Calculated properties

Within HSE06, neutral V_Sc (site 2 of 3) in monoclinic YSc3In2N6 in C2, #5 (simulation box of 36 atoms) is found to have a theoretical maximum gap around the Fermi energy of 1.361 eV, a theoretical gap between the highest occupied and lowest unoccupied levels of 0.000 eV, a net spin magnetic moment per cell of 2.999 Bohr magnetons and a max. atomic spin moment ms of 0.413 Bohr magnetons. Within r2SCAN+rVV10, O substituting for F (2-fold site) in Rb2CrF5 in P4/mmm (1 in 20) is found to have a theoretical maximum gap around the Fermi energy of 1.350 eV and a theoretical gap between the highest occupied and lowest unoccupied levels of 0.598 eV. Hg_In in a sheet of InSbO3 (1/6 substitution) was studied in sX-LDA (remark: doubtful: a hybrid seldom loses a moment, so this one has probably kept a false state from its start), where its theoretical maximum gap around the Fermi energy equals 3.791 eV, its theoretical gap between the highest occupied and lowest unoccupied levels equals 0.000 eV, its net spin magnetic moment per cell equals 0.000 Bohr magnetons and its max. atomic spin moment ms equals 0.000 Bohr magnetons. Measurements on undoped BaMgBiF (LaOAgS-type (1111) tetragonal, P4/nmm) find a band gap of 0.9 eV (powder, diffuse reflectance). Within SCAN+rVV10, Ag_Mg in tetragonal BaMgBiF in P4/nmm, #129 (1/8 substitution) is found to have a theoretical maximum gap around the Fermi energy of 1.000 eV and a theoretical gap between the highest occupied and lowest unoccupied levels of 0.000 eV. As measured, undoped CdSiAs2 (I-42d) has a band gap of 1.55 eV. Within mBEEF, Rh_Si in chalcopyrite CdSiAs2 in I-42d, #122 (1/8 substitution) (remark: doubtful) is found to have a theoretical maximum gap around the Fermi energy of 0.308 eV. Within PBEsol, monoclinic Ga2AlAs3 in C2, #5 is found to have a theoretical maximum gap around the Fermi energy of 0.865 eV and a theoretical gap between the highest occupied and lowest unoccupied levels of 0.865 eV. P_Se in hexagonal FrScSe2 in P6_3/mmc, #194 (1/16 substitution) was studied in HSE06, where its theoretical maximum gap around the Fermi energy equals 1.051 eV, its theoretical gap between the highest occupied and lowest unoccupied levels equals 0.520 eV, its net spin magnetic moment per cell equals 1 Bohr magnetons and its max. atomic spin moment ms equals 0.286 Bohr magnetons. Measurements on undoped MgO (Fm-3m) find a band gap of 7.6 eV. Within LDA, Sr substituting for Mg in MgO in Fm-3m (1 in 27) is found to have a theoretical maximum gap around the Fermi energy of 4.472 eV and a theoretical gap between the highest occupied and lowest unoccupied levels of 4.472 eV. In the lab, undoped Mg3N2 (Ia-3) shows a band gap of 2.8 eV. C substituting for N (5-fold site) in Mg3N2 in P63/mmc (1 in 28) was studied in LDA, where its theoretical maximum gap around the Fermi energy equals 0.725 eV and its theoretical gap between the highest occupied and lowest unoccupied levels equals 0.000 eV. Within DD-r2SCANH, trigonal Cs2LaLuS4 in P-3m1, #164 is found to have a theoretical maximum gap around the Fermi energy of 3.898 eV and a theoretical gap between the highest occupied and lowest unoccupied levels of 3.898 eV. Cd_Zn in orthorhombic YInZnS3 in Cmcm, #63 (1/6 substitution) was studied in LDA, where its theoretical maximum gap around the Fermi energy equals 1.736 eV and its theoretical gap between the highest occupied and lowest unoccupied levels equals 1.736 eV. orthorhombic BaLaCuS2Se in Cmcm, #63 was studied in DD-PBE0, where its theoretical maximum gap around the Fermi energy equals 2.448 eV and its theoretical gap between the highest occupied and lowest unoccupied levels equals 2.448 eV.